Simulation summary

Sc2VAlN [P4/mmm] was studied in v2-sregTM, where its total magnetic moment per atom equals 0.23 Bohr magnetons per atom. Within MS-B86bl, TiFeCoSi [F-43m] ((001) in-plane biaxial strain of -0.75%) is found to have a total magnetic moment per atom of 0.25 Bohr magnetons per atom. In the lab, unstrained TiFeCoSi (F-43m) shows a saturation moment per atom of 0.3108 μB (magnetometry). Within r²SCAN, EuOH [R-3m] is found to have a total magnetic moment per atom of 2.00 Bohr magnetons per atom. trimanganese silicide [Fm-3m] (-1.2% [001] uniaxial strain) was studied in vdW-DF-cx, where its total magnetic moment per atom equals 0.32 Bohr magnetons per atom. TiCo2Pt [P4/mmm] was studied in HSE (remark: doubtful), where its total magnetic moment per atom equals 0.47 Bohr magnetons per atom. LaCo2In2B [P4/mmm] was studied in optB88-vdW, where its total magnetic moment per atom equals 0.22 Bohr magnetons per atom. Within SCAN+rVV10, MnSnF6 [P-1] (lattice fixed to that of CuSnF6) is found to have a total magnetic moment per atom of 0.62 Bohr magnetons per atom. Within HISS, Pb2Mn2S3Te [Pm] (remark: not the ground state) is found to have a total magnetic moment per atom of 1.25 Bohr magnetons per atom. Zr2VFe3 [R-3m] (at 12 GPa) was studied in optB88-vdW+SOC, where its total magnetic moment per atom equals 0.36 Bohr magnetons per atom. Sc2MnAgC [P4/mmm] (+1.5% [001] uniaxial strain) was studied in WC, where its total magnetic moment per atom equals 0.00 Bohr magnetons per atom. rutile vanadium dioxide ((110) in-plane biaxial strain of -0.75%) was studied in GGA-PBEsol, where its total magnetic moment per atom equals 0.32 Bohr magnetons per atom. Within SCAN, MnBi2O6 [P-31m] (remark: not the ground state) is found to have a total magnetic moment per atom of 0.31 Bohr magnetons per atom.